Computed values

When rhombohedral Pb4Sn3Se7 [R-3m] (+1% biaxial strain in the (0001) plane) is calculated with vdW-DF, the cell volume per atom is 31.7 Å^3/atom.

When h-boron nitride [P6_3/mmc] is calculated with DFT-LDA, the cell volume per atom is 8.8 Å^3/atom. Measurements on it find a volume of 9.04 Å³/atom (diffraction).